Simulation summary

MoSnO4 (No. 109), Ta(Mo) center, sublattice concentration 1/4 by r²SCAN (remark: not the ground state) -> unit-cell edge length a 6.674 Å, c-axis length 6.401 Å, mean distance between the dopant and its 6 nearest neighbours 1.997 Å, change in cell volume per atom 0.906 %
Sn4GeS4Se6 (No. 1) by r2SCAN+D3(BJ) -> unit-cell edge length a 3.717 Å, lattice parameter b 8.865 Å, c-axis length 11.60 Å
AsO2 (No. 62) by HSE06+D3 -> unit-cell edge length a 8.751 Å, lattice parameter b 5.249 Å, c-axis length 7.317 Å, calculated density 4.226 g/cm3, avg. NN distance rNN 1.704 Å, avg. interlayer spacing 4.375 Å [measured: a = 8.597, b = 5.235, c = 7.269 Å (diffraction, on the paper's own axes)]
SnAu3Sb2 (No. 139) by r²SCAN -> unit-cell edge length a 4.008 Å, c-axis length 17.39 Å
Zn4CdMgS6 (No. 160), In(Cd) center, sublattice concentration 1/4 by r²SCAN -> unit-cell edge length a 3.886 Å, c-axis length 58.12 Å, mean distance between the dopant and its 4 nearest neighbours 2.593 Å, change in cell volume per atom 0.606 %
orthorhombic Pt3Si, Ga(Si) center, sublattice concentration 1/8 by r²SCAN -> unit-cell edge length a 5.635 Å, lattice parameter b 7.634 Å, c-axis length 5.530 Å, mean distance between the dopant and its 6 nearest neighbours 2.522 Å, change in cell volume per atom 0.166 %
InZn2Au2 (No. 139) by r²SCAN -> unit-cell edge length a 3.734 Å, c-axis length 13.17 Å
Hf2RuRh (Fm-3m) by r²SCAN -> unit-cell edge length a 6.483 Å
Bi5S8 (No. 216), P(S) center (3-fold site), sublattice concentration 1/16 by r²SCAN -> unit-cell edge length a 11.63 Å, mean distance between the dopant and its 3 nearest neighbours 2.706 Å, change in cell volume per atom -0.254 %
PdPt6Mg (No. 225), Li(Mg) center, sublattice concentration 1/4 by r²SCAN -> unit-cell edge length a 7.837 Å, mean distance between the dopant and its 12 nearest neighbours 2.752 Å, change in cell volume per atom -0.694 %
W4Ta2PS9Se2 (No. 1), far configuration by r2SCAN+D3(BJ) -> unit-cell edge length a 9.100 Å, lattice parameter b 9.121 Å, c-axis length 10.16 Å, minimum P–P separation 5.631 Å
In11Ti5 (No. 99), Zn(In) center (site 6 of 7), sublattice concentration 1/22 by r²SCAN -> unit-cell edge length a 4.231 Å, c-axis length 18.08 Å, mean distance between the dopant and its 12 nearest neighbours 2.990 Å, change in cell volume per atom -1.156 %
PdYAs (No. 129), Sb(As) center, sublattice concentration 1/8 by r²SCAN -> unit-cell edge length a 4.162 Å, c-axis length 6.963 Å, mean distance between the dopant and its 9 nearest neighbours 2.931 Å, change in cell volume per atom 1.969 %
Hf3C2 (R-3m) by r²SCAN -> unit-cell edge length a 3.287 Å, c-axis length 23.88 Å, calculated density 12.47 g/cm3, avg. NN distance rNN 2.262 Å, min. internuclear distance 2.241 Å
LiZn2GaSe4 (I-42m) by PBEsol -> unit-cell edge length a 5.714 Å, c-axis length 11.13 Å, calculated density 4.784 g/cm3, avg. NN distance rNN 2.439 Å, Zn–neighbour distance averaged over the 4 closest atoms 2.447 Å
Ga2IrTi5 (No. 139) by r²SCAN -> unit-cell edge length a 4.539 Å, c-axis length 12.01 Å